Q: What does DFT-PBEsol give for ordered Ta0.25Nb0.75P [Pmm2, no. 25]?
A: The V/N is 16.0 Å3/atom.

Q: What does PET-OMAD-S (machine-learned potential) give for Cs2CuSbF6 [P4/mmm] (at 5 GPa)?
A: The V/N is 16.5 Å3/atom.

Q: What does EAM (force field) give for L10 PdFe?
A: The V/N is 13.4 Å3/atom.

Q: What does CHGNet 0.3.0+D3(BJ) (machine-learned potential) give for tin oxide (SnO2) [P63mc, no. 186] (+1.5% isotropic strain within the (0001) plane)?
A: The V/N is 13.3 Å3/atom.
In experiments on unstrained SnO2 (P42/mnm), the volume is 11.91 Å³/atom (diffraction).

Task: estimate the DFT-PBE result for indium gallium aluminum oxide (InGa2AlO6) [R3, no. 146] (-0.5% isotropic strain within the (0001) plane).
Answer: V/N 10.4 Å3/atom

Q: What does WC give for rock-salt ScSe [Fm-3m] (+0.8% uniaxial strain along [111])?
A: The V/N is 20.1 Å3/atom.
Experimentally, unstrained ScSe (Fm-3m) has a volume of 20.09 Å³/atom (diffraction).

Q: What does DFT-PBE give for α-Ga4GeO8 [C2/m] (at 6 GPa)?
A: The V/N is 10.9 Å3/atom.
In the lab, Ga4GeO8 (C2/m) at ambient pressure shows a volume of 10.84 Å³/atom (diffraction).

Q: What does PBE+D3 give for ordered In0.5Ga0.5S [P-6m2, no. 187] (-3% uniaxial strain parallel to [0001])?
A: The V/N is 24.0 Å3/atom.

Q: What does PW91 give for indium gallium nitride (InGa2N3) [Cm, no. 8] (-1% uniaxial strain parallel to [010])?
A: The V/N is 13.2 Å3/atom.

Q: What does DFT-PBE give for PbB2SnO6 [R-3, no. 148]?
A: The V/N is 12.7 Å3/atom.

Task: estimate the DFT-PBEsol result for KBiNb2O6 [I-42m].
Answer: V/N 12.8 Å3/atom

Task: estimate the PET-MAD-S 1.6 (machine-learned potential) result for lanthanum boride (LaB6) [Pm-3m, no. 221] (-1% isotropic strain within the (111) plane).
Answer: V/N 10.2 Å3/atom
In the lab, unstrained LaB6 (Pm-3m) shows a volume of 10.26 Å³/atom (diffraction).

Task: estimate the DFT-PBE result for delafossite CuAlO2 [R-3m] (+2.4% biaxial strain in the (0001) plane).
Answer: V/N 10.7 Å3/atom
Experimentally, unstrained CuAlO2 (R-3m) has a volume of 10.04 Å³/atom (diffraction).

Q: What does DFT-PBE give for NiPtCuAl intermetallic [F-43m, no. 216]?
A: The V/N is 13.1 Å3/atom.

Task: estimate the DFT (LDA) result for Cs2LiSbI6 [Fm-3m, no. 225].
Answer: V/N 38.0 Å3/atom

Task: estimate the PBE+D3 result for CuAu-ordered InGaSb2 [P-4m2] (-1.5% biaxial strain in the (110) plane).
Answer: V/N 32.2 Å3/atom